Computed values

Calculations on Na2Zn (I4/mcm, no. 140) with DFT-LDA (remark: doubtful: it relaxed to a cell whose proportions differ from the given one's by over 8%) yield a volume of 23.3 Å³/atom.
With DFT (PBE), we obtain for Al2Ti (Immm, no. 71) a volume of 16.4 Å³/atom. Measurements on Al2Ti (Cmmm) find a volume of 16.09 Å³/atom (diffraction).